Compound & Space group & System & measured & Method & Remark & Cell volume per atom [Å³/atom] \\
\hline
RbCdTlCl$_{6}$ & P312, no. 149 & - & - & r²SCAN+SOC & - & 32 \\
ordered Cd$_{0.625}$Hg$_{0.375}$S & P3m1, no. 156 & -2% biaxial strain in the (0001) plane & - & r2SCAN & - & 25 \\
GaNbO$_{4}$ (gallium orthoniobate) & I-4, no. 82 & +2% uniaxial strain along [110] & unstrained GaNbO4 (C2): volume = 12.59 Å³/atom (diffraction) & WC & - & 25 \\
TePBr & P3m1, no. 156 & - & - & HSE06+D3(BJ) & - & 25 \\
K2ThCl4IBr & Cm & - & - & PBEsol & - & 35 \\
Cd2Zn3S5 & Imm2 & - & - & PBEsol & - & 21 \\
WP (tungsten monophosphide) & P-6m2, no. 187 & - & WP (Pnma): volume = 14.39 Å³/atom (diffraction) & PBEsol & - & 14 \\
YSi$_{2}$ (yttrium disilicide) & Fddd, no. 70 & - & YSi2 (P6/mmm): volume = 17.53 Å³/atom (diffraction) & PBEsol & - & 19 \\
Cs2SnZn2Te4 & C2/m & - & - & LDA & - & 33 \\
Sr2ZnGa3Al4 & P-4m2 & - & - & HSE06 & - & 21 \\
La$_{2}$Y$_{2}$BiSb & Imma, no. 74 & - & - & r2SCAN & - & 32 \\
Sr$_{2}$AgMg & Amm2, no. 38 & - & - & PBEsol & - & 34 \\
ordered ZnS$_{0.25}$Se$_{0.25}$Te$_{0.5}$ & #8 & +1.5% [010] uniaxial strain & - & N12 & - & 25 \\
CaIn$_{2}$P$_{2}$ & R-3m, no. 166 & - & CaIn2P2 (P63/mmc): volume = 24.39 Å³/atom (90 K, diffraction) & r2SCAN & - & 25 \\
B20 PtAl & P213 & - & - & MS-PBEl & - & 14 \\
Cu$_{2}$GeS$_{2}$Te & Imm2, no. 44 & -1% uniaxial strain along [010] & - & SevenNet-l3i5 (machine-learned potential) & - & 21 \\
Ga$_{3}$N$_{2}$As & P3m1, no. 156 & - & - & OFR2 & - & 15 \\
ordered In$_{0.25}$Ga$_{0.75}$Sb & P-43m, no. 215 & - & - & WC & - & 30 \\
Ga$_{5}$AlP$_{4}$Sb$_{2}$ & Pmm2, no. 25 & +0.75% biaxial strain in the (001) plane & - & MACE-MPA-0 (machine-learned potential) & - & 24 \\
Co$_{2}$AgSn$_{4}$ & R-3m, no. 166 & - & - & MACE-MPA-0 (machine-learned potential) & - & 20 \\
BaZnGa$_{3}$ & I4mm, no. 107 & - & - & HISS & - & 22 \\
IrAgCu3 & Cm & +1.2% biaxial strain in the (001) plane & - & SOGGA11 & - & 14 \\
rock-salt scandium monosulphide & - & - & volume = 17.23 Å³/atom (diffraction) & rev-vdW-DF2 & - & 17 \\
Ca$_{4}$AlAs & P4/mmm, no. 123 & - & - & LDA & - & 30 \\
Sr$_{2}$PBr & I4$_{1}$/amd, no. 141 & - & - & HSE06 & - & 32 \\
TiVP & Pmmn, no. 59 & - & - & MACE-MPA-0 (machine-learned potential) & doubtful & 13 \\
Cs$_{2}$PtF$_{4}$Cl$_{2}$ & I4/mmm, no. 139 & +1% uniaxial strain along [001] & - & PET-MAD-S 1.6+D3(BJ) (machine-learned potential) & - & 22 \\
Rb$_{2}$KInBr$_{4}$ & P2/m, no. 10 & - & - & PBEsol & - & 37 \\
LiBC$_{4}$P$_{4}$ & P-43m, no. 215 & - & - & HSE06 & - & 28 \\
InGa$_{3}$As$_{3}$P & Pm, no. 6 & - & - & r2SCAN & - & 23 \\
Y$_{3}$PdZn$_{2}$ & P-3m1, no. 164 & - & - & r2SCAN & - & 22 \\
WMoRuCo & Pmm2, no. 25 & - & - & r2SCAN & - & 14 \\